First-principles data

r²SCAN run on LuVO4 [P4/nbm] finished: calculated smallest valence-to-conduction band separation at the same k-point = 2.49 eV; vs experiment: LuVO4 (I41/amd): optical gap 3.76 eV (at an unstated temperature, by optical absorption, on a single crystal)
r2SCANh run on H-LaBO3 finished: calculated smallest valence-to-conduction band separation at the same k-point = 6.21 eV, theoretical density = 5.13 g/cc, energy above the lowest-energy combination of other phases = 16 meV atom⁻¹; vs experiment: density 5.12 g/cm³ (high-temperature monoclinic, X-ray density)
HSE06 run on Cs3LiSn4 [Cmcm, orthorhombic] finished: calculated smallest valence-to-conduction band separation at the same k-point = 1.31 eV
r²SCAN run on YCuTe2 [P-3m1, trigonal] finished: calculated smallest valence-to-conduction band separation at the same k-point = 0.86 eV
r2SCAN0 run on Be4(BO4)(PO4) [R3, rhombohedral] finished: calculated smallest valence-to-conduction band separation at the same k-point = 8.64 eV, theoretical density = 3.04 g/cc, energy above the lowest-energy combination of other phases = 24 meV atom⁻¹
HSE06 run on LuWN3 [C2/c, monoclinic] finished: calculated smallest valence-to-conduction band separation at the same k-point = 3.17 eV
r2SCANh run on AgCuS [Cmcm] finished: calculated smallest valence-to-conduction band separation at the same k-point = 1.84 eV, theoretical density = 5.82 g/cc, energy above the lowest-energy combination of other phases = -8 meV atom⁻¹; vs experiment: density 6.26 g/cm³ (stromeyerite, calculated from X-ray cell); AgCuS (room-temperature orthorhombic (beta), Cmc21): band gap 1.25 eV (powder, 300 K, diffuse reflectance)
HSE06 run on TlLa2Cl7 [P1, triclinic] finished: calculated smallest valence-to-conduction band separation at the same k-point = 5.59 eV, theoretical density = 3.49 g/cc
HSE06 run on BaSnS2 [P21/c] finished: calculated smallest valence-to-conduction band separation at the same k-point = 1.90 eV; vs experiment: band gap 2.4 eV (monoclinic)
HSE06 run on LaHBr2 [P6_3/mmc, hexagonal] finished: calculated smallest valence-to-conduction band separation at the same k-point = 4.89 eV
HSE06 run on Ac3AgGeS7 [P63] finished: calculated smallest valence-to-conduction band separation at the same k-point = 3.31 eV, theoretical density = 5.99 g/cc, energy above the lowest-energy combination of other phases = -36 meV atom⁻¹
HSE06 run on LiBa2ScO4 [P4/mmm, tetragonal] finished: calculated smallest valence-to-conduction band separation at the same k-point = 3.25 eV
HSE06 run on ellisite (Tl3AsS3) [R3m, rhombohedral] finished: calculated smallest valence-to-conduction band separation at the same k-point = 1.54 eV
PBE run on KZrH5 [P4/n, tetragonal], spin polarization neglected finished: calculated smallest valence-to-conduction band separation at the same k-point = 2.84 eV
HSE06 run on Sr2InRuO6 [P2_1/c, monoclinic] finished: calculated smallest valence-to-conduction band separation at the same k-point = 2.66 eV
r2SCANh run on NaLiMgS2 [P3m1, trigonal] finished: calculated smallest valence-to-conduction band separation at the same k-point = 4.16 eV, theoretical density = 2.03 g/cc, energy above the lowest-energy combination of other phases = -13 meV atom⁻¹
r2SCAN+U run on Cs3VF5 [P6_3/mcm, hexagonal] finished: calculated smallest valence-to-conduction band separation at the same k-point = 3.75 eV
HSE06 run on BaCaThO4 [Pmc21] finished: calculated smallest valence-to-conduction band separation at the same k-point = 4.91 eV
HSE06 run on PdGeTeO6 [P312, trigonal] finished: calculated smallest valence-to-conduction band separation at the same k-point = 3.50 eV, theoretical density = 6.50 g/cc
HSE06 run on Ba2HfZrO6 [Fm-3m, cubic] finished: calculated smallest valence-to-conduction band separation at the same k-point = 4.91 eV
HSE06 run on Cs2TlTaS4 [P2_12_12, orthorhombic] finished: calculated smallest valence-to-conduction band separation at the same k-point = 3.59 eV
r2SCAN+U run on calcite-type VBO3 finished: calculated smallest valence-to-conduction band separation at the same k-point = 1.21 eV
HSE06 run on BaSb [P-62m, hexagonal] finished: calculated smallest valence-to-conduction band separation at the same k-point = 1.16 eV
HSE06 run on B20 OsSi finished: calculated smallest valence-to-conduction band separation at the same k-point = 1.20 eV; vs experiment: band gap 0.34 eV (direct)